{"compound": "hexagonal BiPt2Sn", "space_group": "P-6m2, No. 187", "system": "(11-20) surface plane, 8.5 Å slab", "method": "r2SCAN+SOC", "work function [eV]": 4.5}
{"compound": "tetragonal CdSe4SnZn", "space_group": "I-4, No. 82", "system": "neutral vacant Sn site, supercell size: 35 atoms", "method": "DD-RSH-CAM", "theoretical energy gap between occupied and unoccupied states [eV]": 1.102}
{"compound": "tetragonal LaPt2TiZn", "space_group": "I-4m2, No. 119", "system": "(100) surface plane, 4.0 Å slab", "method": "r2SCAN meta-GGA", "surface formation energy [J/m2]": 1.4}
{"compound": "RbGeSbBr6", "space_group": "P312", "system": "neutral Li interstitial, 27-atom cell", "method": "r2SCAN meta-GGA", "total spin moment per cell [μ_B]": 1}
{"compound": "tetragonal AgCuIn2Se4", "space_group": "I-42m, No. 121", "system": "(100) surface plane, 8.9 Å slab", "method": "r2SCAN+D3(BJ)", "EA [eV]": 5.1}
{"compound": "rhombohedral Ag3Ca4Ge", "space_group": "R-3m, No. 166", "system": "neutral vacant Ag site (next to 6 Ag and 8 Ca), relative to the pure elements, supercell of 32 atoms", "method": "HSE06 hybrid DFT", "remark": "doubtful: it includes the strain energy of another functional's geometry", "E_form [eV]": 0.7}
{"compound": "tetragonal AlGa4Ni5", "space_group": "P4/mmm, No. 123", "method": "vdW-DF2", "remark": "doubtful: it includes the strain energy of another functional's geometry", "heat of formation [eV/atom]": -0.2}
{"compound": "Ta3Mo3CN5", "space_group": "P2", "method": "PET-OMAD-S (machine-learned potential)", "average volume per atom [Å3/atom]": 10}
{"compound": "monoclinic AlIn3N6Sc2", "space_group": "P2/m, No. 10", "system": "Ge replacing In (site 1 of 2), 1/6 substitution", "method": "HSE06 hybrid DFT", "theoretical widest gap in the density of states around EF [eV]": 0.719, "theoretical energy gap between occupied and unoccupied states [eV]": 0.000}
{"compound": "ScZr2Zn5", "space_group": "I4/mmm", "system": "(100) surface, 4.4 Å film", "method": "DFT-LDA", "remark": "doubtful: it includes the strain energy of another functional's geometry", "surface formation energy [J/m2]": 2.0}
{"compound": "V4Cr5", "space_group": "I4/mmm", "method": "DFT (PBEsol)", "average volume per atom [Å3/atom]": 12}
{"compound": "tetragonal Al4Ni3Pt", "space_group": "I4/mmm, No. 139", "method": "SG4", "DOS within ~0.4 eV of EF [states/eV per atom]": 0.442}
{"compound": "tetragonal silver zinc phosphate (AgZnPO4)", "space_group": "I-4, No. 82", "method": "DFT (PBEsol)", "length of lattice vector a [Å]": 5.108, "lattice parameter c [Å]": 7.526, "density ρ [g/cc]": 4.536, "mean nearest-neighbor separation [Å]": 1.722, "average O nearest-neighbor distance [Å]": 1.553}
{"compound": "fergusonite LaNbO4", "space_group": "C2/c", "system": "Sr substituting for La, 1 in 4", "method": "r2SCAN meta-GGA", "total spin moment per cell [μ_B]": 1, "maximum local spin moment [μ_B]": 0.078}
{"compound": "tetragonal Ag2Ba2NiO2Se2", "space_group": "I4/mmm, No. 139", "system": "As replacing Se, 1/8 substitution", "method": "PBEsol+DMFT", "largest screened d-shell local moment in the paramagnetic phase [μ_B]": 1.629, "maximum short-time (τ = 0) d-shell moment [μ_B]": 1.719}
{"compound": "hexagonal IrN3Sr3", "space_group": "P63/m, No. 176", "system": "(0001) surface plane, 5.2 Å slab", "method": "DFT (PBEsol)", "theoretical bandgap [eV]": 0.0}
{"compound": "rhombohedral CrMo7", "space_group": "R-3m, No. 166", "system": "neutral vacant Mo site (site 1 of 3), supercell size: 32 atoms", "method": "r2SCAN meta-GGA", "mean outward NN displacement Δr around the defect [Å]": -0.020, "maximum change in position of a host atom [Å]": 0.069}
{"compound": "hexagonal AsBeNa", "space_group": "P63/mmc, No. 194", "system": "Zn replacing Na, 1/8 substitution", "method": "PET-OMat-S (machine-learned potential)", "substitution energy E_sub [eV]": 2.0}
{"compound": "cubic AuBiCa2", "space_group": "Fm-3m, No. 225", "system": "(110) surface plane, 5.3 Å slab", "method": "LAK", "EA [eV]": 3.1}
{"compound": "tetragonal Ag2CuMg", "space_group": "I-4m2, No. 119", "system": "(100) surface plane, 5.9 Å slab", "method": "DFT (PBEsol)", "surface formation energy [J/m2]": 1.2}
{"compound": "cubic pyrochlore calcium pyrotantalate", "system": "Bi replacing Ca, 1/8 substitution", "method": "r2SCANh", "remark": "doubtful", "total spin moment per cell [μ_B]": 0.500, "maximum local spin moment [μ_B]": 0.048}
{"compound": "tetragonal Ag2AuGeSe4", "space_group": "I-4, No. 82", "method": "optB88-vdW", "DOS within ~0.4 eV of EF [states/eV per atom]": 0.506}
{"compound": "In2AlN2P", "space_group": "Imm2", "method": "DFT (PBEsol)", "DOS within ~0.2 eV of EF [states/eV per atom]": 0.134}
{"compound": "orthorhombic La2NiZn3", "space_group": "Pmm2, No. 25", "method": "r2SCAN+SOC", "DOS within ~0.4 eV of EF [states/eV per atom]": 0.806}
{"compound": "Be2Zn3SSe4", "space_group": "I-4m2", "system": "neutral Zn-on-S antisite, 50-atom cell", "method": "r2SCAN meta-GGA", "total spin moment per cell [μ_B]": 2, "maximum local spin moment [μ_B]": 0.215}
{"compound": "tetragonal BBi2Sc4", "space_group": "I4/mmm, No. 139", "method": "SevenNet-l3i5 (machine-learned potential)", "lowest optical-branch frequency at the BZ center (negative for an imaginary mode) [1/cm]": 58.87}
{"compound": "tetragonal Ir2TaZr", "space_group": "P4/mmm, No. 123", "system": "neutral Zr on the Ta site, supercell size: 32 atoms", "method": "r2SCAN meta-GGA", "DOS within ~0.4 eV of EF [states/eV per atom]": 0.682}
{"compound": "monoclinic MoS4Ta", "space_group": "Pc, No. 7", "system": "isolated sheet, 1 ML", "method": "rVV10", "cleavage energy Ecl [J/m2]": 0.5}
{"compound": "triclinic cupric tungstate", "system": "Cd replacing W, 1/4 substitution", "method": "r2SCAN meta-GGA", "remark": "not the ground state", "theoretical widest gap in the density of states around EF [eV]": 1.539, "theoretical energy gap between occupied and unoccupied states [eV]": 0.268, "measured": "undoped CuWO4 (triclinic, wolframite-related, P-1): band gap 2.3 eV (300 K, optical absorption)"}
{"compound": "ThFeH6", "space_group": "R-3m", "system": "neutral Th vacancy, 32-atom cell", "method": "HSE06 hybrid DFT", "mean outward NN displacement Δr around the defect [Å]": 0.082, "maximum change in position of a host atom [Å]": 1.411}
{"compound": "tetragonal Cd4Te5Zn", "space_group": "I-4, No. 82", "system": "neutral Zn on the Cd site, relative to the pure elements, supercell of 30 atoms", "method": "HSE06 hybrid DFT", "remark": "doubtful: it includes the strain energy of another functional's geometry", "E_form [eV]": -0.1}
{"compound": "tetragonal K2O4OsRb", "space_group": "I-4m2, No. 119", "system": "(100) surface plane, 12.7 Å slab", "method": "r2SCAN meta-GGA", "E_vac − E_VBM [eV]": 3.5}